Calculated properties

Crystal & Symmetry & System & observed & Method & Remark & Result \\
\hline
KSb & P21/c & on the r2SCAN+rVV10 structure & band gap = 0.9 eV & LC-ωPBE & - & calculated E$_{gap}$ 5.36 eV \\
La$_{4}$Cu$_{6}$MnS$_{10}$ & No. 2 & - & volume = 19.36 Å³/atom (diffraction) & optB88-vdW & - & atomic volume 19.5 A^3/atom \\
scheelite calcium wolframate & - & - & - & r2SCAN0 & - & highest phonon frequency as q → 0 including the nonanalytic term 967 1/cm \\
Nb$_{4}$AlC$_{3}$ MAX phase & - & - & - & vdW-DF-cx & - & atomic volume 12.8 A^3/atom \\
α-tungsten monoboride & - & - & WB (β, orthorhombic Bf CrB-type, Cmcm): Young's modulus = 608 GPa & r2SCAN+rVV10 & - & G (polycrystalline average) 225 GPa; Young's modulus of a randomly oriented polycrystal 561 GPa; polycrystalline Poisson's ratio ν 0.246; second-order elastic constant C$_{11}$ 606 GPa; second-order elastic constant C$_{12}$ 246 GPa; second-order elastic constant C$_{13}$ 243 GPa \\
full-Heusler Ni$_{2}$ZrSn & - & - & - & BLYP & - & heat of formation -0.39 eV/atom \\
chalcopyrite copper indium disulfide & No. 122 & at the r2SCAN geometry & band gap = 1.53 eV (chalcopyrite, single crystal, 300 K, spectroscopic ellipsometry) & mBJ & - & calculated E$_{gap}$ 0.72 eV \\
MgNi$_{3}$C & No. 221 & - & - & PBE0 & - & atomic volume 10.8 A^3/atom \\
σ-Ta$_{2}$Al & - & - & a = 9.828, c = 5.232 Å (Nb2Al type) & vdW-DF3-opt2 & - & lattice constant a 9.881 Å; cell parameter along the c axis 5.184 Å \\
fluorite-type strontium dichloride & - & - & bulk modulus = 37.88 GPa (fluorite, single crystal, 300 K, adiabatic, resonance) & HSE06+D3 & - & incompressibility 40 GPa \\
CaZn$_{2}$N$_{2}$ & No. 164 & - & a = 3.464, c = 6.01 Å (powder X-ray diffraction) & r2SCAN+D4 & - & lattice constant a 3.429 Å; cell parameter along the c axis 5.955 Å \\
rock-salt europium monotelluride & - & - & C44 = 16.3 GPa (single crystal, 77.6 K, ultrasonic velocities) & HSE06+D3 & - & second-order elastic constant C$_{33}$ 110 GPa; second-order elastic constant C$_{44}$ 16.1 GPa; second-order elastic constant C$_{66}$ 16.1 GPa \\
A15 vanadium-gallium & - & - & - & PBEsol & - & net magnetic moment μ 0.07 μ_B/atom \\
wurtzite CdSe & P63mc & - & formation enthalpy = -143.1 kJ/mol (α, 298.15 K, selected value from second and third law evaluations, vapour pressure and EMF) & PBE0 & - & heat of formation -0.77 eV/atom \\
alpha-quartz germanium(IV) oxide & No. 152 & - & formation enthalpy = -552.3 kJ/mol, or -1.908 eV/atom (hexagonal, 298 K) & vdW-DF3-opt2 & - & heat of formation -1.72 eV/atom \\
spinel trisilicon tetranitride & - & - & Si3N4 (phase not stated): Debye temperature = 1248 K & r2SCANh & - & Θ$_{D}$ 1350 K \\
MnPd & Pm-3m & - & volume = 15.63 Å³/atom (diffraction) & LAK & - & atomic volume 15.8 A^3/atom \\
columbite calcium metaniobate & - & - & refractive index = 2.07 (fersmite, single crystal, least principal value) & RPBE & of the electrons alone, at long wavelengths & optical refractive index 2.13; birefringence 0.160 \\
pyrochlore La2Hf2O7 & Fd-3m & - & - & vdW-DF2 & - & heat of formation -3.93 eV/atom \\
Nb$_{5}$Ga$_{3}$ & No. 140 & - & formation enthalpy = -212 kJ/mol (powder, high-temperature direct synthesis calorimetry) & revTPSS & - & heat of formation -0.42 eV/atom \\
lead bromide fluoride (PbBrF) & No. 129 & - & - & r2SCAN+rVV10, corrected for spin-orbit coupling & - & heat of formation -1.76 eV/atom \\
epsilon-Cu3Sn & Cmcm & - & a = 5.52, b = 47.79, c = 4.333 Å (293 K, diffraction, on the paper's own axes) & optB86b-vdW & - & lattice constant a 5.520 Å; cell parameter along the b axis 48.268 Å; cell parameter along the c axis 4.282 Å \\
C15 Laves phase CeIr$_{2}$ & - & - & - & LDA & - & net magnetic moment μ 0.00 μ_B/atom \\
Tl2S & R3 & - & Tl2S (R-3): formation enthalpy = -22.7 kcal/mol (298 K) & PBE+D3 & - & heat of formation -0.35 eV/atom \\